DFT results

Within PET-OMAD-S (machine-learned potential), tetragonal Nb4N3 is found to have a V/N of 11.7 Å³/atom.
Within optB88-vdW, Ga5N2PSbAs (space group Cm) is found to have a V/N of 18.9 Å³/atom.
Ta2CS (space group R-3m) was studied in SevenNet-0 (machine-learned potential), where its V/N equals 13.8 Å³/atom.
Within LAK, 2H-Si is found to have a V/N of 20.4 Å³/atom. Measurements on Si (Fd-3m) find a volume of 20.02 Å³/atom (diffraction).
Cs2S3 (space group Cmc21) was studied in DFT-r2SCAN, where its V/N equals 35.1 Å³/atom. As measured, Cs2S3 (Cmc21) has a volume of 34.21 Å³/atom (diffraction).
Within PET-OMAD-S (machine-learned potential), HfZr2N3 (space group Immm) is found to have a V/N of 11.6 Å³/atom.
Within DFT-r2SCAN, TaAsP (space group C2/m) is found to have a V/N of 17.1 Å³/atom.
Within DFT-PBE, CdBi2O6 (space group Pmn21) is found to have a V/N of 14.9 Å³/atom. Experiment gives CdBi2O6 (P321) a volume of 13.93 Å³/atom (diffraction).
CsCl-type ScRu was studied in DFT-PBE, where its V/N equals 16.6 Å³/atom. Measurements on ScRu (Pm-3m) find a volume of 16.43 Å³/atom (diffraction).
Within DFT-r2SCAN, ordered Sn0.5Ge0.5BiSbTe4 (space group C2/m) is found to have a V/N of 31.7 Å³/atom.
Within DFT-PBE, Al2Cu (space group P-3m1) is found to have a V/N of 14.7 Å³/atom. When Al2Cu (I4/mcm) is measured, the volume is 14.96 Å³/atom (diffraction).
Cs2SnCl6 (space group I4/mmm) was studied in DFT-r2SCAN, where its V/N equals 32.0 Å³/atom. When Cs2SnCl6 (Fm-3m) is measured, the volume is 30.97 Å³/atom (diffraction).
Within DFT-PBEsol, YNi2Pt3 (space group Cmmm) is found to have a V/N of 15.8 Å³/atom.
WFeGa2Ge2 (space group P-4m2) was studied in DFT (LDA), where its V/N equals 15.3 Å³/atom.
Within MACE-MPA-0 (machine-learned potential), tetragonal CaTiO3 is found to have a V/N of 11.5 Å³/atom. Experiment gives it a volume of 11.76 Å³/atom (298 K, diffraction).
Within DFT-PBEsol, K4HfCS6 (space group Imm2) is found to have a V/N of 28.1 Å³/atom.
Within PET-OMat-S (machine-learned potential), zinc-blende CdTe (space group F-43m) is found to have a V/N of 36.4 Å³/atom. In experiments on CdTe (F-43m), the volume is 34.01 Å³/atom (diffraction).
BaCdPF (space group P4/nmm) was studied in SevenNet-l3i5 (machine-learned potential), where its V/N equals 23.2 Å³/atom.
Within DFT-PBEsol, tetragonal BaTiO3 (space group P4mm) is found to have a V/N of 12.8 Å³/atom. In the lab, it shows a volume of 12.81 Å³/atom (298 K, diffraction).
CSi3 (space group R-3) was studied in PET-OMAD-S (machine-learned potential) (remark: doubtful: the cells may differ in a second way, such as a distortion that only some of them made, so their differences needn't come from the stated change), where its V/N equals 13.3 Å³/atom.
Within rev-vdW-DF2, CdCN2 (space group C2/m) is found to have a V/N of 13.5 Å³/atom. As measured, CdCN2 (R-3m) has a volume of 13.10 Å³/atom (diffraction).
ordered Sn0.5Ge0.25Si0.25O2 (space group P-1) was studied in MACE-MPA-0+D3(BJ) (machine-learned potential), where its V/N equals 10.4 Å³/atom.
Fe3Co (space group Pmma) was studied in DFT-PBEsol, where its V/N equals 11.0 Å³/atom.
Within SevenNet-l3i5+D3(BJ) (machine-learned potential), InGa3As4 (space group Cm) is found to have a V/N of 24.3 Å³/atom.